Simulation summary

compound, symmetry, case, expt., functional, remark, result
Fr2Cd2BrCl5, Amm2, -, -, LDA+U, -, me* 0.35 m_e
RuIr4, R-3m, -, -, DFT-LDA, -, cell volume per atom 13.8 Å³ per atom
ZrSiO4, I41/a, same cell size and shape as ZrGeO4, -, HSE06 hybrid DFT, -, "theoretical direct gap Eg,dir 5.751 eV"
KIrO2, P63/mmc, -, -, HLE16, -, one-third of the trace of the high-frequency dielectric tensor 5.905; directionally averaged long-wavelength refractive index 2.430
Pb2HgSn3Se6, C2/m, "ε_[010] = -1%, uniaxial", -, GGA-PBEsol, -, lowest optical phonon frequency at Γ (imaginary shown as negative) 18.99 cm-1
NiAlIn, F-43m, -, -, HSE06 hybrid DFT, doubtful, average DOS within approximately ±0.4 eV of the Fermi level 0.317 states/eV per atom
In3Al2As4Sb, R3m, same cell size and shape as Ga3Al2As4Sb, -, HSE06 hybrid DFT, -, theoretical bandgap 0.41 eV
CaSrNF, R3m, -, -, r2SCAN meta-GGA, -, cell volume per atom 17.7 Å³ per atom
chalcopyrite ZnGeP2, I-42d, -1% (110) biaxial strain, unstrained ZnGeP2 (I-42d): volume 20.05 Å³/atom (diffraction), DFT-LDA, -, cell volume per atom 18.9 Å³ per atom
CrB-type VB, Cmcm, -, -, PBEsol+DMFT, -, largest lasting magnetic moment of any d shell in the paramagnetic regime 0.085 μ_B; largest instantaneous d-shell moment m_inst 1.764 μ_B; m*/m_band 1.175
Ti2Ge, I4/mmm, -, -, r2SCAN meta-GGA, -, cell volume per atom 16.2 Å³ per atom
HfNbCN, I41md, -, -, optB88-vdW, -, cell volume per atom 11.6 Å³ per atom
Cu3Ga2Al, P4/mmm, -, -, SCAN, -, cell volume per atom 13.1 Å³ per atom
SnGe5, P63mc, -, -, GGA-PBEsol, without LO-TO splitting, highest Γ-point phonon frequency 271 cm-1
MgAu2F8, C2/m, "-4.5% equibiaxial strain in (001), other strain components zero", -, HSE06+D3(BJ), without LO-TO splitting, highest Γ-point phonon frequency 692 cm-1
Mg2InNbO6, R3, -, -, r2SCAN meta-GGA, -, direction-averaged hole mass mh (harmonic mean) 1.834 m_e; G_VRH 82.37 GPa; polycrystalline Young's modulus (Hill) 211.8 GPa; elastic tensor component C11 293.4 GPa; elastic tensor component C12 125.6 GPa
Sn4S5, I4/m, -, -, r²SCAN+D3(BJ), -, cell volume per atom 24.0 Å³ per atom
L12 Ni3Fe, -, -, -, r2SCAN meta-GGA, without LO-TO splitting, highest Γ-point phonon frequency 292 cm-1
MgHfIrAl, F-43m, -, -, SevenNet-0 (machine-learned potential), -, cell volume per atom 17.4 Å³ per atom
Ca2Sb2O7, C2/m, -, -, DFT-LDA, doubtful: it includes the strain energy of another functional's geometry, formation energy from the elements -2.32 eV atom⁻¹
Ca2PbSnO6, P21/c, -, -, r²SCAN+rVV10, -, cell volume per atom 12.9 Å³ per atom
TiVGe, I4/mmm, -, -, GGA-PBEsol, without LO-TO splitting, highest Γ-point phonon frequency 326 cm-1
Ti6ZnAl, Pm-3, -, -, HSEsol, -, theoretical bandgap 0.00 eV
InAl2As2P, P3m1, -, -, r2SCAN meta-GGA, -, lowest optical phonon frequency at Γ (imaginary shown as negative) 54.97 cm-1
Au2CdSiTe4, I-4, -, -, mBJ, -, theoretical bandgap 0.35 eV
Au2InAlS2Se2, P1, -, -, MACE-MPA-0 (machine-learned potential), without LO-TO splitting, highest Γ-point phonon frequency 380 cm-1
KBe2BO3F2, R32, "-2.25% equibiaxial strain in (10-10), other strain components zero", "unstrained KBe2BO3F2 (R32): refractive index 1.487 (at 400 nm, in the basal plane)", r²SCAN+D3(BJ), -, one-third of the trace of the high-frequency dielectric tensor 2.181; directionally averaged long-wavelength refractive index 1.477
VSiW, I4mm, -, -, HSE06 hybrid DFT, -, Debye characteristic temperature from elastic data 430.8 K
Zn2SnGeN4, I-4, -, -, PBEsol+D3(BJ), -, "theoretical direct gap Eg,dir 0.962 eV"
NaKSe, R-3m, -, NaKSe (Pnma): volume 28.00 Å³/atom (diffraction), r2SCAN meta-GGA, -, cell volume per atom 34.5 Å³ per atom
InAlBSb3, P3m1, -, -, r2SCAN meta-GGA, without LO-TO splitting, highest Γ-point phonon frequency 525 cm-1
gamma-P3N5, -, "ε_[100] = -3%, uniaxial", -, SCAN+rVV10, -, total energy per atom referenced to zero strain 24.95 meV atom⁻¹; uniaxial stress σ (positive in tension) -29.63 GPa